First-principles data

Formula; Space group; Case; Method; Volume [Å³/atom]; experiment
CsK₄CuO₂Se; P4/mmm; -; MACE-MPA-0 (machine-learned potential); 29.7; -
InAlPSb; R3m; -2.4% biaxial strain in the (0001) plane; PET-MAD-S 1.6 (machine-learned potential); 26.3; -
carborundum; P3m1; -1.5% uniaxial strain along [11-20]; DFT-HSE06; 10.2; unstrained SiC (R3m): volume 10.35 Å³/atom (diffraction)
SrCaIr₄Ge₄; Cmmm; +1.5% biaxial strain in the (001) plane; DFT-PBEsol; 18.5; -
RbNbCl6; R-3; at 8 GPa; CHGNet 0.3.0 (machine-learned potential); 22.1; -
GeBi₂SeTe₃; R3m; +3.6% biaxial strain in the (11-20) plane; GFN1-xTB (tight binding); 28.4; -
MgCd₂BiClI₂; Pm; -; DFT-r2SCAN; 39.2; -
KGaC; P63/mmc; -; DFT-PBEsol; 17.7; -